Computed values

Within PBE, ordered Ge$_{0.5}$Si$_{0.5}$O$_{2}$ (Cm) ((100)-plane biaxial strain: -3%, cell clamped out of plane) is found to have a CBM effective mass of 0.64 m0.

Bi$_{4}$Sb$_{2}$Te$_{9}$ (C2/m) (ε_[010] = -3%, uniaxial) was studied in PBE+D3(BJ), where its strain energy equals 4.812 meV atom⁻¹ and its uniaxial tensile stress (negative in compression) equals -1.585 GPa.

AsBi$_{4}$BrO$_{4}$ (C2/m) was studied in PBE, where its E$_{form}$ equals -0.85 eV/atom.

As measured, unstrained AlO4P (P3221) has a volume of 12.88 Å³/atom (298 K, diffraction). berlinite (AlO$_{4}$P) (ε_[11$\bar{2}$0] = +3%, uniaxial) was studied in CHGNet 0.3.0 (machine-learned potential), where its average volume per atom equals 14.3 Å^3/atom.

Within MACE-MPA-0 (machine-learned potential), RuNi3Si8 (Cmmm) (-0.5% biaxial strain in the (001) plane) is found to have an average volume per atom of 13.8 Å^3/atom.

Li$_{2}$N$_{2}$Sn (P$\bar{3}$m1) (ε = +1.5% along [0001], all other strain components zero) was studied in PBEsol, where its static ε$_{r}$ equals 17.4.

In the lab, unstrained FeO3Ti (R-3) shows an ordered moment of 4 μB (for Fe, approximate, neutron diffraction). ilmenite FeO$_{3}$Ti (under biaxial strain of +2% in the (0001) plane) was studied in PBE, where its density of electronic states g(E) within roughly 0.2 eV on either side of the Fermi level equals 0.409 states/eV per atom, its spin polarization near the Fermi level equals -100 %, its maximum site-projected spin moment equals 3.541 μ_B, its strain energy equals 7.952 meV atom⁻¹ and its mean in-plane stress (negative in compression) equals 6.451 GPa.

Within MACE-MPA-0 (machine-learned potential), AlMnO$_{3}$ (P$\bar{1}$) (under biaxial strain of -2.4% in the (001) plane) is found to have a strain energy of 13.52 meV atom⁻¹ and a mean in-plane stress (negative in compression) of -9.289 GPa.

Within PBEsol, Mg$_{3}$O$_{7}$Zn$_{4}$ (Imm2) (+1.5% [010]/[100] shear strain) is found to have a CBM effective mass of 0.25 m0.

W4SeS7 (R3m) (+0.5% biaxial strain in the (0001) plane) was studied in PBE+D3(BJ), where its lattice strain Δd/d$_{0}$ of the (0001) planes equals -0.257 %.

Within PBEsol, AgCu$_{2}$Sb (F$\bar{4}$3m) is found to have an average volume per atom of 16.2 Å^3/atom.

Within PBE, Ag2ZnO2 (P21/c) is found to have an E$_{form}$ of -0.50 eV/atom.

GaAl2N3 (P3m1) was studied in CHGNet 0.3.0 (machine-learned potential), where its average volume per atom equals 11.0 Å^3/atom.

Measurements on In0.5Ga0.5As (alloy, F-43m) find a band gap of 0.72 eV (polycrystal, 300 K, direct, n = 5e16 to 2.5e18 cm-3, photoconductivity). CuAu-I ordered In$_{0.5}$Ga$_{0.5}$As was studied in PBE0, where its calculated lowest direct bandgap equals 1.153 eV.

Within PBE, Ni4CuAl3 (P4/mmm) is found to have a calculated energy band gap of 0.00 eV.

When unstrained FeSb2 (marcasite, orthorhombic Pnnm) is measured, the band gap is 0.03 eV (single crystal, four-probe resistivity). Within PBEsol, FeSb2 (Pnnm) (-0.75% biaxial strain in the (010) plane) is found to have a calculated energy band gap of 0.00 eV.

Within PBE+D3(BJ), ReSTe (P63mc) is found to have a density ρ of 9.655 g/cc, an average nearest-neighbor distance of 2.498 Å, a lattice parameter a of 3.236 Å, a unit-cell parameter c of 13.12 Å and an average of the 6 shortest interatomic distances from the Re site of 2.570 Å.

Within PBEsol, Ge$_{2}$Si$_{4}$W$_{3}$ (Fmm2) is found to have an E$_{form}$ of -0.29 eV/atom.

ordered Mg$_{0.5}$Zn$_{0.5}$S$_{0.5}$Se$_{0.5}$ (P3m1) (under biaxial strain of +1.2% in the (0001) plane) was studied in MACE-MPA-0 (machine-learned potential), where its average volume per atom equals 23.9 Å^3/atom.

Hf$_{3}$Se$_{8}$Te$_{2}$V$_{2}$ (P3m1) was studied in PBE+D3(BJ), where its E$_{form}$ equals -0.91 eV/atom.

PbSnHfNbO₆ (F4̄3m, #216) was studied in PBEsol, where its average volume per atom equals 13.4 Å^3/atom.

ReSnSe₄ (P6̄m2, #187) ([112̄0], [11̄00] shear strain component = +2.4%) was studied in r²SCAN+rVV10, where its density of electronic states g(E) within roughly 0.2 eV on either side of the Fermi level equals 0.448 states/eV per atom.

TiNbSi4 (Amm2) was studied in PET-OMat-S (machine-learned potential), where its isotropic shear modulus μ (Hill approximation) equals 88.38 GPa and its Young's modulus (Voigt–Reuss–Hill average) equals 220.0 GPa.

MnSSeZn (P3m1) (under biaxial strain of -1.6% in the (0001) plane) was studied in MACE-MPA-0 (machine-learned potential), where its average volume per atom equals 22.7 Å^3/atom.